Zr2Na5F13 in #12 / DFT (r2SCAN) / volume: 13.2 Å³/atom; vs expt.: volume = 13.34 Å³/atom (diffraction)